Simulation summary

crystal & space group & system & method & remark & result & experiment \\
\hline
(10-11) hexagonal Ga$_{4}$GeC$_{4}$ surface & P6$_{3}$mc & - & DFT-r2SCAN & may be polar & specific surface energy 1.72 J/m^2 & - \\
tetragonal Ga$_{4}$SnSb$_{2}$Se & I-4 & - & DFT-r2SCAN & - & volume per atom 27.9 Å³/atom & - \\
trigonal BiTe (bismuth monotelluride) & P-3m1 & - & optB86b-vdW & - & volume per atom 34.7 Å³/atom & volume 33.89 Å³/atom (diffraction) \\
orthorhombic ordered GaSe$_{0.5}$S$_{0.5}$ & Pnma & - & r2SCAN+D4 & - & ΔE$_{f}$ -0.72 eV atom⁻¹ & - \\
SeF6 & R-3 & (01-12) surface & r2SCAN+rVV10 & - & specific surface energy 0.11 J/m^2 & - \\
rhombohedral Cs$_{3}$Mn$_{2}$Cl$_{8}$ & R-3m & - & r2SCAN+U+rVV10 & the magnetic order is undecided & magnetization M 0.69 μB/atom & - \\
monoclinic Ca$_{7}$MgZr$_{12}$O$_{32}$ & Cm & - & DFT-r2SCAN & - & volume per atom 14.2 Å³/atom & - \\
monoclinic SbAsS$_{3}$ & P2$_{1}$/c & - & r2SCAN+rVV10 & - & ρ$_{calc}$ 3.91 g/cc; decomposition energy ΔE$_{d}$ (compound minus competing phases) 18 meV/atom; energy of cohesion 3.25 eV atom⁻¹ & density 3.92 g/cm³ (getchellite, measured specific gravity) \\
(100) orthorhombic Ti$_{3}$TaN$_{2}$ surface & Cmcm & - & RPA, on RPBE's structures & - & CO adsorption energy (RPA) -2.29 eV & - \\
rhombohedral AgScSe$_{2}$ & R3m & - & r2SCAN+rVV10 & - & elastic shear modulus 16 GPa; Young's modulus of elasticity 45 GPa & - \\
monoclinic Tl$_{2}$CdTe$_{2}$ & P2$_{1}$/c & - & DFT-r2SCAN & - & ΔE$_{f}$ -0.42 eV atom⁻¹ & - \\
(310) monoclinic Sc$_{6}$As$_{2}$S surface & C2/m & - & DFT-r2SCAN & - & workfunction 3.37 eV & - \\